| compound | space group | case | experimental value | functional | result |
|---|---|---|---|---|---|
| SrTiSi2O7 | Cmcm | ε_[001] = +0.75%, uniaxial | - | r²SCAN | lattice constant a 5.341 Å; lattice constant b 14.44 Å; lattice constant c 7.136 Å; density 3.665 g/cm³; mean distance to the nearest neighbour 1.716 Å; shortest distance from O to its first shell of neighbours 1.589 Å |
| ScAlN2 | P4/mmm | +1.2% biaxial strain in the (001) plane | - | HSE | lattice constant a 3.080 Å; lattice constant c 4.278 Å; density 4.090 g/cm³; mean distance to the nearest neighbour 2.139 Å; shortest distance from Sc to its first shell of neighbours 2.139 Å; longest distance from Sc to its first shell of neighbours 2.178 Å |
| SiO2 | C2 | ε_[100] = +1.5%, uniaxial | unstrained SiO2 (α): density = 2.6 g/cm³ | r²SCAN | lattice constant a 7.716 Å; lattice constant b 11.88 Å; lattice constant c 4.910 Å; density 1.946 g/cm³; mean distance to the nearest neighbour 1.614 Å; shortest distance from O to its first shell of neighbours 1.604 Å |
| YInO3 | Pnma | - | - | r²SCAN | lattice constant a 5.808 Å; lattice constant b 8.119 Å; lattice constant c 5.484 Å; density 6.466 g/cm³; mean distance to the nearest neighbour 2.166 Å; shortest distance from O to its first shell of neighbours 2.131 Å |
| SrC2-II | C2/c | - | a = 7.045, b = 4.468, c = 7.684 Å (powder X-ray diffraction, on the paper's own axes); SrC2 (I4/mmm): density = 3.26 g/cm³ (X-ray density) | r²SCAN | lattice constant a 7.049 Å; lattice constant b 4.459 Å; lattice constant c 7.718 Å; density 3.200 g/cm³; mean distance to the nearest neighbour 1.755 Å; β of the conventional cell 107.2 ° |
| Mg2TaN3 | Cmc2_1 | - | - | r²SCAN | lattice constant a 10.12 Å; lattice constant b 5.941 Å; lattice constant c 5.257 Å; density 5.705 g/cm³; mean distance to the nearest neighbour 1.974 Å; mean distance from Ta to its 4 nearest neighbours 1.947 Å |
| BaCa3Te4 | P4/mmm | - | - | r²SCAN | lattice constant a 4.675 Å; lattice constant c 13.09 Å; density 4.458 g/cm³; mean distance to the nearest neighbour 3.190 Å |
| AlB4N5 | R3m | at 5 GPa | - | r²SCAN | lattice constant a 2.658 Å; lattice constant c 32.72 Å; density 3.491 g/cm³; mean distance to the nearest neighbour 1.563 Å; shortest distance from B to its first shell of neighbours 1.521 Å; longest distance from B to its first shell of neighbours 1.623 Å |
| Sr2InSi | C2 | - | - | r²SCAN | lattice constant a 4.820 Å; lattice constant b 12.02 Å; lattice constant c 4.431 Å; density 4.117 g/cm³; mean distance to the nearest neighbour 3.071 Å; mean distance from In to its 2 nearest neighbours 2.753 Å |
| O1-NiO2 | P-3m1 | - | - | r2SCAN+D3(BJ) | lattice constant a 2.780 Å; lattice constant c 4.351 Å; density 5.170 g/cm³; mean distance to the nearest neighbour 1.861 Å |
| InGaAl2P2Sb2 | P2 | - | - | HSE | lattice constant a 5.889 Å; lattice constant b 5.935 Å; lattice constant c 5.910 Å; density 4.373 g/cm³; mean distance to the nearest neighbour 2.497 Å; β of the conventional cell 90.36 ° |
| Hf3PbO8 | Immm | -3% biaxial strain in the (001) plane | - | r²SCAN | lattice constant a 6.334 Å; lattice constant b 6.667 Å; lattice constant c 6.998 Å; density 9.784 g/cm³; mean distance to the nearest neighbour 2.053 Å; shortest distance from Hf to its first shell of neighbours 2.034 Å |
| Ba2HgO2Br2 | C2/m | ε_[001] = +1.2%, uniaxial | - | r²SCAN | lattice constant a 12.16 Å; lattice constant b 4.282 Å; lattice constant c 8.491 Å; density 5.913 g/cm³; mean distance to the nearest neighbour 2.580 Å; shortest distance from Ba to its first shell of neighbours 2.587 Å |
| Cd3HgZn3S7 | R3m | - | - | r²SCAN | lattice constant a 3.994 Å; lattice constant c 69.55 Å; density 4.968 g/cm³; mean distance to the nearest neighbour 2.417 Å |
| AgAlSiTe4 | I-4 | - | - | r²SCAN | lattice constant a 6.165 Å; lattice constant c 11.47 Å; density 5.129 g/cm³; mean distance to the nearest neighbour 2.591 Å |
| Ca2La2Ir | P4/mmm | - | - | r²SCAN | lattice constant a 5.611 Å; lattice constant c 5.884 Å; density 4.932 g/cm³; mean distance to the nearest neighbour 3.065 Å; mean distance from Ir to its 6 nearest neighbours 2.851 Å |
| Mg2PbSiPAs3 | P1 | - | - | r²SCAN | lattice constant a 5.950 Å; lattice constant b 5.988 Å; lattice constant c 7.088 Å; density 4.391 g/cm³; mean distance to the nearest neighbour 2.416 Å; mean distance from Mg to its 4 nearest neighbours 2.605 Å |
| AlTe | R-3m | -1.5% biaxial strain in the (0001) plane | - | r2SCAN+D3(BJ) | lattice constant a 4.030 Å; lattice constant c 26.14 Å; density 4.188 g/cm³; mean distance to the nearest neighbour 2.601 Å; shortest distance from Al to its first shell of neighbours 2.544 Å; longest distance from Al to its first shell of neighbours 2.658 Å |
| RuPd2NiGe2 | P-4m2 | - | - | r²SCAN | lattice constant a 3.675 Å; lattice constant c 6.396 Å; density 9.954 g/cm³; mean distance to the nearest neighbour 2.428 Å |
| AgGa7 | Fm-3m | - | - | GGA-PBEsol | lattice constant a 8.227 Å; density 7.109 g/cm³; mean distance to the nearest neighbour 2.909 Å |
| NaPbSeI | R3m | - | - | r²SCAN | lattice constant a 4.392 Å; lattice constant c 22.84 Å; density 5.693 g/cm³; mean distance to the nearest neighbour 3.047 Å |
| GdAgO2 | R-3m | - | - | GGA-PBEsol | lattice constant a 3.563 Å; lattice constant c 18.36 Å; density 7.331 g/cm³; mean distance to the nearest neighbour 2.096 Å |
| InAlMo2O8 | P-3m1 | - | - | r²SCAN | lattice constant a 5.574 Å; lattice constant c 7.211 Å; density 3.952 g/cm³; mean distance to the nearest neighbour 1.864 Å |
| In2GaAsSb2 | I-4m2 | - | - | r²SCAN | lattice constant a 4.427 Å; lattice constant c 18.86 Å; density 5.551 g/cm³; mean distance to the nearest neighbour 2.672 Å |